Computed values

With r2SCAN+rVV10, we obtain for a sheet of Hf2SnSe6 an IP of 6.18 eV.

With DFT-r2SCAN, we obtain for a substitutional Na impurity at the Pt site (NaPt) in pyrite platinum dinitride (1 in 8) a unit-cell edge length a of 4.892 Å, a ⟨dNN⟩ (dopant site, 6-fold coordination) of 2.255 Å and a ΔV/V (per-atom volumes) of 3.995 %.

With DFT-PBEsol, we obtain for a (101) slab of CuInSn (about 11 Å thick ({111} on the underlying cubic axes), with Bi for the outermost In) (remark: doubtful) a DOS within ~0.2 eV of EF of 0.446 states/eV per atom.

Calculations on the (110) surface of LaNb2O6 (C2/m) (11.0 Å film) with DFT-HSE06 yield a DOS within ~0.2 eV of EF of 0.186 states/eV per atom.

With DFT-PBEsol, we obtain for the (11-20) surface of KInH (R-3m) (5.1 Å film) an IP of 2.73 eV.

Calculations on Ca6Sn2O (P-3m1) with DFT (LDA) (remark: doubtful: it includes the strain energy of another functional's geometry) yield an E_f of -1.21 eV per atom.

Calculations on W substituting for V in rutile VO2 (P42/mnm) (25% W) with DFT-r2SCAN yield a DOS within ~0.4 eV of EF of 0.360 states/eV per atom, a spin polarization near EF of 98.79 %, a M_tot per cell of 5 μ_B and a highest spin magnetic moment among all atomic sites of 1.683 μ_B.

Calculations on a neutral H interstitial (H_{i}) in Cd2Hg2Se3Te (P3m1, No. 156) (32-atom cell) with DFT-r2SCAN yield a calculated energy gap between occupied and unoccupied states of 0.000 eV.

Calculations on Cd5PbSe2Sn4Te8 (Amm2, No. 38) with mBEEF (remark: doubtful: it includes the strain energy of another functional's geometry) yield an enthalpy of mixing ΔH_mix from the I4/mmm end members Sn2Pb3SeTe4 and Sn2Cd3SeTe4 of 4.549 meV atom⁻¹.

Calculations on a substitutional Cu impurity at the Zn site (CuZn) (site 1 of 3) in Mg2O7Zn5 (Imm2, No. 44) (1 in 10) with DFT-HSE06 yield a calculated width of the largest electronic gap close to EF of 2.765 eV, a calculated energy gap between occupied and unoccupied states of 2.765 eV, a M_tot per cell of 1 μ_B and a highest spin magnetic moment among all atomic sites of 0.764 μ_B.

With DFT-r2SCAN, we obtain for a substitutional Zn impurity at the Ga site (ZnGa) in CrGaPt6 (P4/mmm, No. 123) (1 in 4) a DOS within ~0.4 eV of EF of 0.889 states/eV per atom, a spin polarization near EF of 38.55 %, a M_tot per cell of 11.33 μ_B and a highest spin magnetic moment among all atomic sites of 3.193 μ_B.

Calculations on Zn substituting for In in BaCu3InS4 (Ama2) (1 in 4) with DFT-PBEsol yield a calculated width of the largest electronic gap close to EF of 0.887 eV and a calculated energy gap between occupied and unoccupied states of 0.000 eV. Measurements on undoped BaCu3InS4 (Ama2) find a band gap of 2.02 eV (UV-vis diffuse reflectance).